crystal  symmetry  system  expt.  functional  remark  result
tetragonal AlB2N3  I-4m2, No. 119  biaxially strained by +1% in the (100) plane  -  DFT-LDA  -  conduction-band effective mass 0.43 m₀
defect chalcopyrite CdGa2S4  I-4  at 6 GPa  -  PET-OMAD-S (machine-learned potential)  -  bulk elastic modulus 66 GPa
Ga2AlP3  P3m1  -  -  PBE+D3  -  calculated minimum direct energy gap 1.822 eV
tetragonal AlCuIrRu  P4mm, No. 99  -  -  DFT (PBE)  -  formation energy from the elements -0.18 eV per atom
tetragonal STe2Zn3  I-4m2, No. 119  -  -  PBEsol+D3  -  bulk elastic modulus 73 GPa
tetragonal BaMg4  I4/mmm, No. 139  -  -  MACE-MPA-0 (machine-learned potential)  -  formation energy from the elements 0.01 eV per atom
half-Heusler MgAuSn  F-43m  -  -  DFT (PBEsol)  -  bulk elastic modulus 78 GPa
hexagonal close-packed zinc  -  -  highest zone-centre phonon = 4.57 THz (hcp, 80 K, Γ3+ mode)  PET-OMat-S (machine-learned potential)  doubtful: it relaxed to a cell whose proportions differ from the given one's by over 8%; without LO-TO splitting  highest-frequency Γ mode without LO–TO splitting 169 cm^-1
zinc-blende Si0.5Ge0.5  F-43m, No. 216  under 2 GPa  -  PET-OMat-S (machine-learned potential)  -  volume 21.4 Å³/atom
vacancy-ordered double perovskite cesium chloroplatinate  -  -  -  r2SCAN meta-GGA  -  bulk elastic modulus 13 GPa
anti-CdCl2-type Cs2O  R-3m  -  a = 4.256, c = 18.99 Å (X-ray powder diffraction), density = 4.65 g/cm³ (hexagonal, 298 K)  DFT (PBEsol)  -  unit-cell edge length a 4.125 Å; cell length c 20.64 Å; ρ 4.616 g cm⁻³; average nearest-neighbor distance ⟨dNN⟩ 2.821 Å; shortest Cs–neighbor distance in the first coordination shell 2.821 Å; d_max from Cs to its first coordination shell 2.821 Å
trigonal As2Cd2Sr  P-3m1, No. 164  -  -  DFT (PBEsol)  -  modulus of rigidity (Hill average) 30.83 GPa; Hill-averaged Young's modulus 77.67 GPa; c11 106.9 GPa; c12 35.00 GPa; c13 29.89 GPa
zinc-blende boron phosphide  -  under 6 GPa  BP (F-43m) at ambient pressure: band gap = 2.0 eV (298 K)  HSE06 hybrid DFT  -  calculated VBM–CBM gap 1.96 eV
B1 potassium bromide  -  -  bulk modulus = 15 GPa  DFT (PBEsol)  -  bulk elastic modulus 16 GPa
hexagonal N2NbZr  P-6m2, No. 187  -  -  WC  doubtful  average band velocity magnitude at EF 4.295 10⁵ m/s
cubic AlRu2W  Fm-3m, No. 225  -  -  r2SCAN meta-GGA  doubtful: the average over energy may be far from the value at the Fermi level itself, and can even change the other way  average DOS within approximately ±0.2 eV of the Fermi level 1.184 states/eV per atom